Computed values

HSE06 run on Cl3 Pd1 (R3̄c) finished: computed smallest direct band-gap energy Eg,dir = 0.57 eV
r2SCAN+U run on Ca3 O6 U1 (P2₁/c) finished: computed smallest direct band-gap energy Eg,dir = 2.71 eV
HSE06 run on BaLuCuTe3 (Cmcm) finished: computed smallest direct band-gap energy Eg,dir = 1.49 eV
HSE06 run on GeSi4 (I41/a) finished: computed smallest direct band-gap energy Eg,dir = 1.86 eV
HSE06 run on B2 SrS finished: computed smallest direct band-gap energy Eg,dir = 2.85 eV, ρ = 4.11 g/cm³, decomposition energy (negative if stable) = 306 meV/atom; vs observed: SrS (Fm-3m): density = 3.64 g/cm³ (pycnometry); SrS (NaCl type, Fm-3m): smallest direct gap = 4.83 eV (single crystal, 2 K, direct gap at X point)
HSE06 run on Pd1 S1 (P4₂/mmc) finished: computed smallest direct band-gap energy Eg,dir = 1.06 eV; vs observed: Pd1 S1 (P42/m): band gap = 1.6 eV (approximate, n-type)
HSE06 run on Cu2ZnSiSe4 (I-42m) finished: computed smallest direct band-gap energy Eg,dir = 1.61 eV; vs observed: Cu2ZnSiSe4 (wurtz-stannite, Pmn21): smallest direct gap = 2.35 eV (300 K)
r2SCAN run on As2 Mn1 (I2₁2₁2₁) finished: computed smallest direct band-gap energy Eg,dir = 0.63 eV
HSE06 run on Rb1 Sb1 Se2 (P1̄) finished: computed smallest direct band-gap energy Eg,dir = 2.28 eV
HSE06 run on K1 Na1 O7 S2 (C2) finished: computed smallest direct band-gap energy Eg,dir = 7.15 eV, ρ = 2.08 g/cm³, decomposition energy (negative if stable) = 16 meV/atom
HSE06 run on Cs2PtAs2 (Cmme) finished: computed smallest direct band-gap energy Eg,dir = 2.03 eV
HSE06 run on Pb2O3 (P6322) finished: computed smallest direct band-gap energy Eg,dir = 3.03 eV
HSE06 run on BaTiN2 (P4/nmm) finished: computed smallest direct band-gap energy Eg,dir = 1.97 eV
PBE run on Na1 Sc1 Sn1 (Pnma) finished: computed smallest direct band-gap energy Eg,dir = 0.60 eV
HSE06 run on Be3 Os1 (I4/mmm) finished: computed smallest direct band-gap energy Eg,dir = 1.83 eV
HSE06 run on Al2 C1 O4 Sc2 (R3m) finished: computed smallest direct band-gap energy Eg,dir = 2.94 eV
HSE06 run on K3CuAg2P2 (C2/m) finished: computed smallest direct band-gap energy Eg,dir = 1.99 eV, ρ = 3.66 g/cm³, decomposition energy (negative if stable) = -2 meV/atom
HSE06 run on Ba4 O12 Ti1 Zr3 (P4/mmm) finished: computed smallest direct band-gap energy Eg,dir = 3.54 eV, ρ = 6.20 g/cm³, decomposition energy (negative if stable) = 13 meV/atom
HSE06 run on Be1 F4 O4 P2 (Cc) finished: computed smallest direct band-gap energy Eg,dir = 8.34 eV
HSE06 run on thortveitite-type Mn₂P₂O₇ (C2/m) finished: computed smallest direct band-gap energy Eg,dir = 5.36 eV
HSE06 run on sylvanite (AgAuTe₄) finished: computed smallest direct band-gap energy Eg,dir = 0.69 eV
r2SCAN+U run on Cr5O12 (P622) finished: computed smallest direct band-gap energy Eg,dir = 0.62 eV
r2SCAN+rVV10 run on Cl3 Cs1 Sn1 (R3m) finished: computed smallest direct band-gap energy Eg,dir = 1.37 eV; vs observed: Cl3 Cs1 Sn1 (Pm-3m): optical gap = 2.83 eV (at room temperature, by diffuse reflectance, on a powder)
HSE06 run on Na2 O5 Si2 (Ccc2) finished: computed smallest direct band-gap energy Eg,dir = 6.32 eV
HSE06 run on Ni2PtO6 (P-31m) finished: computed smallest direct band-gap energy Eg,dir = 2.39 eV
r2SCAN+rVV10 run on B2 C8 Hg1 N8 (P3̄m1) finished: computed smallest direct band-gap energy Eg,dir = 5.06 eV
r2SCAN+D4 run on C6H4O2NCl (P1) finished: computed smallest direct band-gap energy Eg,dir = 3.64 eV
r2SCAN+D4 run on Hg3Se2F2 (I213) finished: computed smallest direct band-gap energy Eg,dir = 2.28 eV
HSE06 run on BeGeN2 (Cm) finished: computed smallest direct band-gap energy Eg,dir = 4.66 eV, ρ = 4.97 g/cm³, decomposition energy (negative if stable) = 43 meV/atom; vs observed: BeGeN2 (Pmc21): band gap = 4.9 eV (powder, diffuse reflectance)
r2SCAN+rVV10 run on LuAuSe2 (R-3m) finished: computed smallest direct band-gap energy Eg,dir = 2.18 eV
HSE06 run on As5 Bi1 Si4 (Cm) finished: computed smallest direct band-gap energy Eg,dir = 1.57 eV
r2SCAN run on CdI2-type VCl2 (P-3m1) finished: computed smallest direct band-gap energy Eg,dir = 2.53 eV